DFT results

GeSi (R-3m) by HSE → computed band gap 1.0 eV [experiment: Si0.5Ge0.5 (alloy, amorphous): optical gap = 1.45 eV (film, hydrogenated a-Si,Ge:H, about 50 at.% Ge, glow discharge, Tauc plot)]
tetragonal BeAu2O4 (I4_1/a, tetragonal) by HSE → computed band gap 2.5 eV
monoclinic calcium metaborate dihydrate (CaB2O2(OH)4) (C2/c, monoclinic) by DD-r2SCANH → computed band gap 9.9 eV
wolframite-type ScNbO4 (P2/c) by HSE → computed band gap 5.1 eV [experiment: band gap = 4.8 eV (monoclinic wolframite-type, powder, UV-vis diffuse reflectance)]
triclinic Mg8InTe6Se3 (P1, triclinic) by HSEsol → computed band gap 0.9 eV
orthorhombic TlAuSe2 (Cmcm, orthorhombic) by r²SCAN → computed band gap 0.1 eV
orthorhombic CaZr(PO4)2 (Pnma, orthorhombic) by HSE → computed band gap 6.3 eV
LiPr2SbO6 (P21/c) by HSE (remark: 4f levels left out) → computed band gap 6.0 eV
trigonal Si4O7Te (P-3m1, trigonal) by HSE → computed band gap 4.5 eV
orthorhombic Hf2Si2AsTe (Pmma, orthorhombic) by r²SCAN → computed band gap 0.0 eV
triclinic GdGa18B5N24 (P1, triclinic) by HSE → computed band gap 3.4 eV
monoclinic LiMg2CdAlS5 (Cc, monoclinic) by HSE → computed band gap 3.8 eV
orthorhombic In2VO4(AsO4) (Amm2, orthorhombic) by HSE → computed band gap 4.2 eV
monoclinic Pb2SiO5 (C2/c, monoclinic) by G0W0 with spin-orbit coupling → computed band gap 3.4 eV
Gd8Cr7O24 (P-1) by HSE → computed band gap 2.0 eV
monoclinic K6FeSb5S12 (C2, monoclinic) by HSE → computed band gap 1.9 eV
orthorhombic Sr15Cu32ScO31N (Pmm2, orthorhombic) by B3LYP → computed band gap 3.3 eV
Cd(OH)F (P212121) by HSE → computed band gap 3.8 eV
Sc3Ta2InB8Sb (P3m1) by r²SCAN → computed band gap 0.0 eV
Nb4Fe6AlSi (P-3m1) by r²SCAN → computed band gap 0.0 eV
rhombohedral Y4TiGe3O14 (R-3m, rhombohedral) by G0W0 with spin-orbit coupling → computed band gap 5.2 eV
Fr3K2CuSb2 (R-3m) by HSE → computed band gap 1.4 eV
orthorhombic Li2HgSiO4 (Pnma, orthorhombic) by DD-RSH-CAM with spin-orbit coupling → computed band gap 4.4 eV
triclinic Pb31TeSe32 (P1, triclinic) by HSEsol → computed band gap 0.5 eV
rhombohedral CsScSe2 (R-3m, rhombohedral) by HSE → computed band gap 2.2 eV
orthorhombic mercury(II) hydroxide fluoride (Hg(OH)F) (P2_12_12_1, orthorhombic) by HSE → computed band gap 2.7 eV
Bi2O2(SO3) (P1) by r2SCAN+rVV10 → computed band gap 2.4 eV
triclinic Ca16La7Sb8AsO48 (P1, triclinic) by r2SCANh → computed band gap 4.6 eV
WTeO6 (P21/c) by r2SCAN+U → computed band gap 2.2 eV
trigonal dysprosium oxysulfide (Dy2O2S) (P-3m1, trigonal) by GW (G0W0 from r2SCAN) (remark: 4f levels left out) → computed band gap 4.8 eV
monoclinic CdGeAs2N4 (P2_1, monoclinic) by HSE → computed band gap 3.0 eV
Ag31Au(SO4)8Te8 (R3) by r2SCANh → computed band gap 1.7 eV